{"formula": "Sr2ScFe3O9", "sg": "P-3m1, trigonal", "xc": "PBEsol", "mean atomic volume [Å³ per atom]": 10.5}
{"formula": "AsCl3", "sg": "R-3, rhombohedral", "case": "at 6 GPa", "xc": "r²SCAN+D3(BJ)", "mean atomic volume [Å³ per atom]": 21.9}
{"formula": "BaAgPS4", "sg": "I-4, tetragonal", "xc": "PBEsol", "remark": "doubtful: it relaxed to a cell whose proportions differ from the given one's by over 8%", "mean atomic volume [Å³ per atom]": 27.8}
{"formula": "Cr2B", "sg": "Fddd, orthorhombic", "case": "(001) plane strained biaxially by +1.2%", "xc": "HSE06", "mean atomic volume [Å³ per atom]": 9.2, "lab value": "unstrained Cr2B (I4/mcm): volume = 9.67 Å³/atom (diffraction)"}
{"formula": "YbFCl", "sg": "P4/nmm, tetragonal", "case": "at 12 GPa", "xc": "HSE06", "remark": "doubtful: two programs disagree under PBEsol", "mean atomic volume [Å³ per atom]": 14.1}
{"formula": "CaHF", "sg": "P-43m, cubic", "xc": "SCAN+rVV10", "mean atomic volume [Å³ per atom]": 13.3}
{"formula": "NbW3SSe7", "sg": "P3m1, trigonal", "case": "at 4.5 GPa", "xc": "rev-vdW-DF2", "mean atomic volume [Å³ per atom]": 19.1}
{"formula": "Mo", "sg": "Fd-3m, cubic", "xc": "r2SCAN", "mean atomic volume [Å³ per atom]": 16.3, "lab value": "Mo (Im-3m): volume = 15.59 Å³/atom (diffraction)"}
{"formula": "Ba2SrLu4O9", "sg": "R32, rhombohedral", "xc": "PET-OMat-S (machine-learned potential)", "mean atomic volume [Å³ per atom]": 16.1}
{"formula": "HfVCSi", "sg": "R3m, rhombohedral", "xc": "SevenNet-l3i5 (machine-learned potential)", "mean atomic volume [Å³ per atom]": 13.5}
{"formula": "Zr3S2Se2Te2", "sg": "P3m1, trigonal", "case": "P3m1 chemical order, 17% hetero-pairs", "xc": "rev-vdW-DF2", "mean atomic volume [Å³ per atom]": 25.8}
{"formula": "Al4AsSb3", "sg": "Pc", "xc": "r2SCAN", "mean atomic volume [Å³ per atom]": 27.8}
{"formula": "CsKCu2C4", "sg": "P4/mmm, tetragonal", "case": "(001) plane strained biaxially by +0.5%", "xc": "PET-OMat-S (machine-learned potential)", "mean atomic volume [Å³ per atom]": 26.7}
{"formula": "LaAu2Zn2", "sg": "I4/mmm", "xc": "AM05", "mean atomic volume [Å³ per atom]": 19.9}
{"formula": "CaCdOS", "sg": "P63mc, hexagonal", "xc": "PBEsol+D3(BJ)", "mean atomic volume [Å³ per atom]": 18.6}
{"formula": "Rh5PtNi4", "sg": "P3m1, trigonal", "case": "-3.6% strain applied along the [0001] axis", "xc": "HSE06", "remark": "doubtful: the cells may be in different spin or electronic states, so their differences needn't come from the stated change", "mean atomic volume [Å³ per atom]": 13.2}
{"formula": "La4Ru4AlGa", "sg": "C2, monoclinic", "case": "(100) plane strained biaxially by -1.2%", "xc": "r2SCAN", "mean atomic volume [Å³ per atom]": 21.9}
{"formula": "Mo3Au5", "sg": "Pmm2, orthorhombic", "xc": "PET-OMat-S (machine-learned potential)", "mean atomic volume [Å³ per atom]": 17.2}
{"formula": "VSn2TaTe7Se", "sg": "Pm, monoclinic", "case": "at 2 GPa", "xc": "r²SCAN+D3(BJ)", "mean atomic volume [Å³ per atom]": 27.2}
{"formula": "KLaCl4", "sg": "P4/mmm, tetragonal", "xc": "r2SCAN", "mean atomic volume [Å³ per atom]": 29.2}
{"formula": "Cu2HfTe3", "sg": "C2/m", "case": "-3.6% uniaxial strain along [100]", "xc": "SevenNet-0 (machine-learned potential)", "mean atomic volume [Å³ per atom]": 25.2, "lab value": "unstrained Cu2HfTe3 (C2/m): volume = 24.42 Å³/atom (diffraction)"}
{"formula": "RuW3C2N2", "sg": "P3m1, trigonal", "xc": "r2SCAN", "mean atomic volume [Å³ per atom]": 10.4}
{"formula": "Mn5CoNi", "sg": "R3m, rhombohedral", "case": "(0001) plane strained biaxially by +2%", "xc": "HSE06", "mean atomic volume [Å³ per atom]": 10.5}
{"formula": "Cu4Sn2SeSTe4", "sg": "Cm, monoclinic", "xc": "HSE06", "mean atomic volume [Å³ per atom]": 26.5}